Formula & Symmetry & Case & Method & Remark & Result & experiment \\
\hline
Na2HgSiS3Se & Cm & - & BEEF-vdW & - & formation energy -0.8 eV/atom & - \\
2H-YCuO2 & P63/mmc & -1.2% biaxial strain in the (10-10) plane & PET-OMAD-S+D3(BJ) (machine-learned potential) & - & energy relative to the unstrained cell 3.747 meV/atom; mean in-plane stress, positive in tension -3.394 GPa & - \\
RuCo2Ni2Si10 & R3m & at 3 GPa & GFN1-xTB (tight binding) & - & volume 14 Å³/atom & - \\
ordered Cs0.5K0.5HCl2 & I422 & in the CsKH2Br4 lattice & HSE06 & - & calculated band gap 6.2 eV & - \\
Nb3Cr & P4/mmm & - & r2SCAN & - & density of states within about 0.2 eV of the Fermi level 1.145 states/eV per atom; mean Fermi velocity 4.666 10⁵ m/s; energy relative to the C2/m structure -12.28 meV/atom & - \\
RbCoS2 & R-3m & - & PBEsol & - & shear modulus (Hill average) 42.75 GPa; Young's modulus (Hill average) 107.5 GPa; elastic constant C11 154.0 GPa; elastic constant C12 46.20 GPa; elastic constant C13 39.16 GPa & - \\
h-tungsten(VI) oxide & P6/mmm & -1% equibiaxial strain in (11-20) & LAK & - & calculated band gap 1.2 eV & WO3 (P6/mmm): band gap 2.81 eV (nanostructure, UV-vis diffuse reflectance) \\
MnCoSi & Cm & - & PBEsol & not the ground state; doubtful & density of states within about 0.4 eV of the Fermi level 0.751 states/eV per atom; largest spin moment on one atom 2.612 μB & MnCoSi (TiNiSi type, Pnma): ordered moment 3 μB (for Mn, approximate) \\
BaFe2P4O14 & C2/c & - & PBEsol+DMFT & not the ground state & largest lasting moment of a d shell in the paramagnet 4.733 μB; largest instantaneous moment of a d shell 4.758 μB & - \\
GeSb3 & R-3m & - & r2SCAN & - & density of states within about 0.2 eV of the Fermi level 0.374 states/eV per atom & - \\
ordered GaTe0.5Se0.5 & P-3m1 & - & HSE12s & - & calculated smallest direct gap 1.385 eV & GaTe0.5Se0.5 (alloy, monoclinic, C2/m): band gap 1.8 eV (nanostructure, photoluminescence) \\
NiLi2CuO4 & P2/m & - & PET-OMat-S (machine-learned potential) & - & volume 9 Å³/atom & - \\